[r²SCAN] Tl2Se (thallium(I) selenide) [P-3m1] (remark: doubtful): cell parameter along the c axis = 5.809 angstrom
[r²SCAN] Tl2Ag2SeS [Pmma]: mean atomic volume = 24.9 Å³ per atom
[r2SCAN+rVV10] Pd2CuSn [P4/mmm]: mean atomic volume = 15.2 Å³ per atom
[MACE-MPA-0 (machine-learned potential)] RePd5 [Cmmm]: formation energy from the elements = 0.07 eV atom⁻¹
[TM] SrSc2ZrO6 [P4/mmm]: mean atomic volume = 12.7 Å³ per atom
[r²SCAN] LuZnSbO [P4/nmm]: harmonic average of the effective mass of holes over crystal directions = 0.297 m0
[rev-vdW-DF2] Mo3ReS6Te2 [Imm2], +0.75% biaxial strain in the (010) plane: mean atomic volume = 19.7 Å³ per atom
[PET-OMat-S (machine-learned potential)] Mg4La4CdHg3In4 [P-43m]: bulk modulus K = 51 GPa
[r²SCAN] NbV3Mo2Si2 [Pmm2], +0.5% [010] uniaxial strain: maximum first-shell Mo–neighbour separation r_max = 2.948 angstrom, avg. transverse strain εT = -0.117 %
[HSEsol] Ba2AgIn4Al3 [P-4m2] (remark: doubtful): D(E) averaged from about 0.2 eV below to about 0.2 eV above EF = 0.271 states/eV per atom
[r²SCAN] NiPd3Au3Al [Ama2]: formation energy from the elements = -0.30 eV atom⁻¹
[SG4] Nb2NiSb [P21/m]: mean atomic volume = 16.9 Å³ per atom
[r²SCAN] Tl2Li2SeTe [P4mm], fixed K2Li2SeTe cell: theoretical Eg = 1.13 eV
[WC] c-titanium disulfide, -2.4% [001] uniaxial strain: mean atomic volume = 18.4 Å³ per atom; vs experimental value: unstrained TiS2 (C2/m): volume 39.12 Å³/atom (diffraction)
[PBEsol] BaAu2SiS3Se [P1], fixed BaAg2SiS3Se cell: theoretical Eg = 0.00 eV
[PBEsol] NpCr2Ge2 [I4/mmm]: mean atomic volume = 16.5 Å³ per atom
[LDA] Zr2SnS6 [P-3m1] (remark: doubtful: it includes the strain energy of another functional's geometry): formation energy from the elements = -1.30 eV atom⁻¹
[HSE06] HfC12 [Fm-3m], fixed HfB12 cell: D(E) averaged from about 0.4 eV below to about 0.4 eV above EF = 0.297 states/eV per atom
[GFN1-xTB (tight binding)] Mo3S4Se2 [Cm] (remark: doubtful: it relaxed to a cell whose proportions differ from the given one's by over 8%): harmonic average of the effective mass of holes over crystal directions = 1.133 m0, G_Hill = 27.41 GPa, Young's modulus (Voigt–Reuss–Hill average) = 69.68 GPa, νH = 0.271
[HSEsol] chi-WCo3: net spin moment = 0.62 μ_B/atom
[HSE06] 9R-ZnS [R3m]: mean atomic volume = 20.0 Å³ per atom; vs experimental value: ZnS (P63mc): volume 19.81 Å³/atom (diffraction)
[DSH] Rb2CaSe2O8 [R-3m], fixed Rb2PbSe2O8 cell: theoretical Eg = 8.47 eV
[PBEsol] K2Ag2TiS4 [C2]: mean atomic volume = 24.6 Å³ per atom
[r²SCAN] V3CP [Cmcm], under biaxial strain of +1% in the (001) plane: D(E) averaged from about 0.2 eV below to about 0.2 eV above EF = 0.694 states/eV per atom, strain energy = 2.354 meV/atom, ⟨σ∥⟩ (tension positive) = 3.353 GPa